According to DFT-LDA, Li3AgSc4Se8 (#164) has an electron effective mass of 0.39 m_0. According to PET-OMAD-S (machine-learned potential), Pb3MgSe4 (#166) has an atomic volume of 26.3 Å^3/atom. According to HSE06+D3, C4H5NO4S (#2) (+3% biaxial strain in the (001) plane) has a unit cell dimension a of 6.582 Å, a unit cell dimension b of 7.570 Å, a c-axis lattice parameter of 7.431 Å, a density ρ of 1.736 g/cm^3, an average nearest-neighbour interatomic distance of 1.201 Å and a minimum distance from N to its nearest neighbors of 1.044 Å. Measurements on C4H5NO4S (P-1) find a = 6.331, b = 7.472, c = 7.715 Å (150 K, X-ray diffraction, on the paper's own axes). At the CAM-B3LYP level, Ga2ScAlO6 (C2/m) shows an atomic volume of 10.1 Å^3/atom. According to PBEsol+DMFT, Ti2Co3Ni2Al3 (#99) has a largest persistent d-electron local moment in the paramagnet of 0.549 μ_B, a largest instantaneous d-shell magnetic moment of 1.616 μ_B and an effective mass enhancement of 1.543. According to GFN1-xTB (tight binding), ordered PbS0.2Te0.8 (#166) (+0.75% biaxial strain in the (11-20) plane) has an elastic strain energy of 1.813 meV atom⁻¹ and an average in-plane stress (tensile positive) of 1.334 GPa. At the rev-vdW-DF2 level, Bi3GaS3Te3 (#6) (+1.2% biaxial strain in the (001) plane) shows a calculated direct gap Eg,dir of 0.507 eV. According to r²SCAN, AgF2 (Cmce) (+1.5% biaxial strain in the (010) plane) has an average DOS within approximately ±0.2 eV of the Fermi level of 0.519 states/eV per atom. According to r²SCAN, Ni2CuSb (#123) has a density ρ of 9.599 g/cm^3, an average nearest-neighbour interatomic distance of 2.621 Å, a unit cell dimension a of 3.818 Å, a c-axis lattice parameter of 3.593 Å and a ⟨d⟩ from the Sb site to its 12 NNs of 2.647 Å. According to r²SCAN, ordered Rb0.4Na0.6Br (#12) has an E_form of -1.96 eV atom⁻¹. According to PBEsol+SOC, infinite-layer SrCuO2 (-0.75% uniaxial strain along [001]) has an average DOS within approximately ±0.2 eV of the Fermi level of 0.183 states/eV per atom and an average vF of 6.624 10⁵ m/s. At the r²SCAN level, CrCoPt6 (P4mm) (+1% biaxial strain in the (001) plane) shows an average DOS within approximately ±0.4 eV of the Fermi level of 0.997 states/eV per atom, a maximum site-projected spin moment of 3.268 μ_B, an elastic strain energy of 2.854 meV atom⁻¹ and an average in-plane stress (tensile positive) of 3.015 GPa. According to PBE+U, Ag4CrNi3O8 (#166) has a unit cell dimension a of 6.038 Å and a c-axis lattice parameter of 17.04 Å. According to PET-OMat-S (machine-learned potential), UWB4 (#65) (+3% biaxial strain in the (001) plane) has an atomic volume of 10.8 Å^3/atom. At the PET-MAD-S 1.6 (machine-learned potential) level, ScZr2Cu3Al3 (#38) shows a bulk modulus of 110 GPa. At the HSE level, LaYScAlO6 (R3) (-1% uniaxial strain along [11-20]) shows a calculated direct gap Eg,dir of 6.118 eV.